{"formula": "CGeTi2 MAX phase", "experimental value": "a = 3.078 Å (powder)", "xc": "vdW-DF2", "lattice parameter a [Å]": 3.169, "c-axis lattice parameter [Å]": 13.148}
{"formula": "CsCl-type TmZn", "xc": "vdW-DF2", "formation energy [eV atom⁻¹]": -0.36}
{"formula": "ClFeO", "sg": "Pmmn", "experimental value": "formation enthalpy = -408.4 kJ/mol (rhombic, 298 K)", "xc": "r2SCAN+D3", "formation energy [eV atom⁻¹]": -1.45}
{"formula": "Rh2SnV", "sg": "I4/mmm", "xc": "B3LYP", "spin magnetic moment μS on the vanadium atom [Bohr magnetons]": 2.05}
{"formula": "rock-salt EuSe", "sg": "Fm-3m", "experimental value": "C44 = 22.8 GPa (cubic, 77 K)", "xc": "BEEF-vdW", "elastic tensor component C33 [GPa]": 98.2, "elastic tensor component C44 [GPa]": 21.7, "elastic tensor component C66 [GPa]": 21.7}
{"formula": "monoclinic Cu2S3Sn", "experimental value": "volume = 20.06 Å³/atom (293 K, diffraction)", "xc": "PBEsol", "V/N [Å^3/atom]": 19.5}
{"formula": "Al2Co3O12Si3", "sg": "Ia-3d", "xc": "HSEsol", "calculated direct band gap [eV]": 4.85}
{"formula": "A15 SnV3", "xc": "r2SCAN", "E_coh [eV atom⁻¹]": 4.47}